Band gap, by material and method

KBi2 (Fd-3m)
- lab: 0 eV (a metal, no gap)
- calculated, DFT (r2SCAN): 0.00 eV
- calculated, r²SCAN+rVV10: 0.00 eV
- calculated, WC: 0.00 eV
- calculated, DFT (PBEsol): 0.00 eV
- calculated, PBEsol+D3(BJ): 0.00 eV
- calculated, DFT (PBE): 0.00 eV
- calculated, revPBE: 0.00 eV
- calculated, DFT (LDA): 0.00 eV

zircon-type HoVO4
- lab: 3.79 eV (optical absorption)
- calculated, DFT (r2SCAN): 0.63 eV
- calculated, PBEsol+U+SOC: 3.15 eV

Cu2O(SeO3) (P213)
- lab: 2.5 eV (cubic chiral, single crystal, 15 K, spectroscopic ellipsometry)
- calculated, DFT (r2SCAN): 1.29 eV
- calculated, r²SCAN+rVV10: 1.29 eV
- calculated, r²SCAN+U: 2.11 eV
- calculated, hybrid DFT (HSE06): 3.64 eV

CdI2-type GeI2
- lab: 2.59 eV (optical measurement)
- calculated, PBE0@PBE: 3.28 eV
- calculated, DFT (PBEsol): 1.83 eV
- calculated, DFT (LDA): 1.80 eV
- calculated, mBJ: 2.44 eV
- calculated, DFT (r2SCAN): 2.26 eV
- calculated, PBE0: 3.31 eV
- calculated, DFT (PBE): 1.94 eV
- calculated, hybrid DFT (HSE06): 2.59 eV

GeSe (Pnma)
- lab: 1.1 eV (orthorhombic, indirect)
- lab: 1.08 eV (indirect)
- lab: 1.0 eV (single crystal, optical absorption)
- calculated, DFT (PBEsol): 0.32 eV
- calculated, DFT (PBE): 0.39 eV

Cu3Au-type La3In (Pm-3m)
- lab: 0 eV (a metal, no gap)
- calculated, PBE+D3(BJ): 0.00 eV
- calculated, DFT (PBEsol): 0.00 eV

double perovskite Ca2InSbO6
- lab: 4.5 eV (powder, diffuse reflectance)
- calculated, hybrid DFT (HSE06): 4.10 eV
- calculated, DFT (r2SCAN): 3.16 eV
- calculated, DD-r²SCANH with spin-orbit coupling: 5.32 eV

LaRu2As2 (I4/mmm)
- lab: 0 eV (a metal, no gap)
- calculated, WC+SOC: 0.00 eV
- calculated, WC: 0.00 eV
- calculated, DFT (PBEsol): 0.00 eV
- calculated, hybrid DFT (HSE06): 0.00 eV
- calculated, DFT (LDA): 0.00 eV
- calculated, DFT (PBE): 0.00 eV
- calculated, DFT (r2SCAN): 0.00 eV
- calculated, PW91: 0.00 eV